DFT results

formula; space group; case; method; remark; result; measured
Sc2I3; C2/m; substitutional Ti on the Sc site (4-fold site), 12.5% Ti doping; HSE06+D3(BJ); -; "computed widest gap in the density of states around EF 0.912 eV; computed energy gap between occupied and unoccupied states 0.912 eV; total spin moment per cell 1 μ_B; maximum atom-resolved spin moment 1.221 μ_B"; -
tetragonal HfSrO3; -; substitutional Ta on the Hf site, 25% Ta doping; r2SCANh; doubtful: the cells may be in different spin or electronic states, so their differences needn't come from the stated change; computed widest gap in the density of states around EF 4.547 eV; undoped HfSrO3 (cubic perovskite, Pm-3m): band gap 6.1 eV
AuK2AsS4; P21/m; -; hybrid DFT (HSE06); -; "computed widest gap in the density of states around EF 1.921 eV; computed energy gap between occupied and unoccupied states 1.921 eV"; -
β-GaTe; -; substitutional Sc on the Ga site, sublattice concentration 1/16; HSE12s+SOC; -; "computed widest gap in the density of states around EF 0.777 eV; computed energy gap between occupied and unoccupied states 0.777 eV"; GaTe (P63/mmc): smallest direct gap 1.45 eV (film, optical transmission)
Ta2SrBa3O9; P-3m1; substitutional Zn on the Ta site, sublattice concentration 1/4; hybrid DFT (HSE06); -; "computed widest gap in the density of states around EF 2.761 eV; computed energy gap between occupied and unoccupied states 0.000 eV; total spin moment per cell 3 μ_B; maximum atom-resolved spin moment 0.586 μ_B"; -
GaSc3O6; R-3; -; hybrid DFT (HSE06); -; "computed widest gap in the density of states around EF 6.260 eV; computed energy gap between occupied and unoccupied states 6.260 eV"; -
ilmenite-type SnCaO3; -; substitutional S on the O site, sublattice concentration 1/24; GW (G0W0 from HSE06); -; "computed widest gap in the density of states around EF 5.180 eV; computed energy gap between occupied and unoccupied states 5.180 eV"; undoped SnCaO3 (R-3): band gap 4.4 eV (powder, optical absorption)
Al3Ga3P4As2; Cm; neutral P monovacancy (site 2 of 4), 36 atoms/cell; DFT (r2SCAN); -; "computed widest gap in the density of states around EF 0.685 eV; computed energy gap between occupied and unoccupied states 0.000 eV"; -
Cu2HgSiSe4; Pmn21; W substituting for Hg, 1 in 4; hybrid DFT (HSE06); -; "computed widest gap in the density of states around EF 0.208 eV; computed energy gap between occupied and unoccupied states 0.208 eV; total spin moment per cell 2 μ_B; maximum atom-resolved spin moment 1.116 μ_B"; -
In2BaO4; Fd-3m; neutral O self-interstitial, 28 atoms/cell; RS-DDH; -; "computed widest gap in the density of states around EF 3.660 eV; computed energy gap between occupied and unoccupied states 3.660 eV"; undoped In2BaO4 (monoclinic, P21/c): band gap 2.8 eV (powder, diffuse reflectance)
PtZrHfSe6; P3m1; -; r2SCANh+SOC; -; "computed widest gap in the density of states around EF 0.598 eV; computed energy gap between occupied and unoccupied states 0.598 eV"; -
PrC3O6H3; R3m; neutral O monovacancy (2-fold site), 26 atoms/cell; hybrid DFT (HSE06); doubtful; computed widest gap in the density of states around EF 3.019 eV; -